Computed values

formula; symmetry; case; functional; remark; result; experiment
rubidium lithium sulfide (RbLiS); No. 129; -; hybrid DFT (HSE06); -; calculated Eg (direct) 3.907 eV; -
BeCN2; No. 122; at 6 GPa; GW (G0W0 from PBEsol); -; calculated Eg (direct) 6.635 eV; -
cesium rubidium gold oxide (CsRbAu2O4); No. 38; at 3 GPa; optPBE-vdW; doubtful: it relaxed to a cell whose proportions differ from the given one's by over 8%; calculated Eg (direct) 1.652 eV; -
MgCdZnO3; P-3m1; -; HISS; -; calculated Eg (direct) 3.802 eV; -
thallium gallium fluoride (TlGaF6); No. 148; -; DFT (PBEsol); -; calculated Eg (direct) 2.985 eV; -
Sb2SO6; No. 15; -; PBE0-1/3; -; calculated Eg (direct) 5.891 eV; -
Mg4N2ClI; No. 166; -; hybrid DFT (HSE06); -; calculated Eg (direct) 1.362 eV; -
Si2CN4; Aea2; -1% biaxial strain in the (001) plane; hybrid DFT (HSE06); -; calculated Eg (direct) 5.877 eV; -
Cs2SnBrCl3I2; No. 42; +1% biaxial strain in the (100) plane; AM05; -; calculated Eg (direct) 1.126 eV; -
lithium iodate (LiIO3); No. 173; -; RS-DDH; -; calculated Eg (direct) 6.162 eV; -
Ca2NCl; R-3m; -; DD-RSH-CAM; -; calculated Eg (direct) 4.479 eV; -
dicesium selenide (Cs2Se); No. 43; -; SCAN; -; calculated Eg (direct) 2.476 eV; -
Si5Sn; I-4m2; -; hybrid DFT (HSE06); -; calculated Eg (direct) 0.903 eV; -
potassium lanthanum oxide (KLaO2); No. 166; -; DFT (PBEsol); -; calculated Eg (direct) 3.749 eV; -
copper germanium sulphide (Cu2GeS3); No. 44; on the lattice of Cu2GeSe3; hybrid DFT (HSE06); doubtful; calculated Eg (direct) 0.251 eV; unstrained Cu2GeS3 (Cc): band gap 1.59 eV (exciton photoluminescence)
barium lead fluoride (Ba2PbF6); No. 71; +1.6% biaxial strain in the (010) plane, other dimensions held; DFT (r2SCAN); -; calculated Eg (direct) 5.711 eV; -
Cs2CdO2; I4/mmm; -; hybrid DFT (HSE06); -; calculated Eg (direct) 3.064 eV; -
Rb2PdAsP; No. 11; +1.2% biaxial strain in the (001) plane; DFT (r2SCAN); -; calculated Eg (direct) 1.302 eV; -
SrMg2TeO6; No. 148; -; GW (G0W0 from HSE06); -; calculated Eg (direct) 6.657 eV; -
beryllium monoxide (BeO); No. 136; +1% biaxial strain in the (110) plane; CAM-B3LYP; -; calculated Eg (direct) 12.45 eV; unstrained BeO (bromellite, P63mc): band gap 10.2 eV
Ge3N4; P31c; +1.2% uniaxial strain along [11-20]; PBEsol0; -; calculated Eg (direct) 4.467 eV; -
lanthanum lutetium oxide (LaLuO3); No. 194; on the lattice of LaScO3; hybrid DFT (HSE06); -; calculated Eg (direct) 4.959 eV; LaLuO3 (Pnma): optical gap 5.6 eV (at an unstated temperature, on a single crystal)
thallium zirconium fluoride (Tl2ZrF6); No. 164; at 2.5 GPa; TPSSh; -; calculated Eg (direct) 5.856 eV; -
ScWN3; Pm; on the lattice of YWN3; DFT (PBEsol); -; calculated Eg (direct) 0.485 eV; -
In2IClBr4; No. 1; -; r2SCAN+D3(BJ); -; calculated Eg (direct) 2.789 eV; -
wurtzite GaAs; P63mc; +1.5% biaxial strain in the (11-20) plane; TPSSh; -; "calculated Eg (direct) 0.858 eV; strain-induced change in total energy 4.481 meV per atom; average of the two in-plane principal stresses (tension taken as positive) 2.220 GPa"; unstrained GaAs (F-43m): band gap 1.42 eV (300 K, bulk)
AsSeBr; No. 186; -; r2SCAN+D3(BJ); -; calculated Eg (direct) 1.405 eV; -
beryllium zinc mercury telluride (BeZn2HgTe4); No. 111; -; DD-PBE0+SOC; -; calculated Eg (direct) 1.276 eV; -
rocksaline MgMoN2; -; +2% biaxial strain in the (0001) plane; HSE12; -; calculated Eg (direct) 2.517 eV; -
CsKBrI; No. 160; +2% uniaxial strain along [0001]; DD-r2SCANH; -; calculated Eg (direct) 6.490 eV; -
HgZn5S4Se2; P3m1; -; hybrid DFT (HSE06); -; calculated Eg (direct) 1.937 eV; -
Bi4O7; P-1; -2% biaxial strain in the (001) plane; hybrid DFT (HSE06); -; calculated Eg (direct) 2.316 eV; unstrained Bi4O7 (P-1): band gap 1.89 eV (optical gap quoted from earlier work)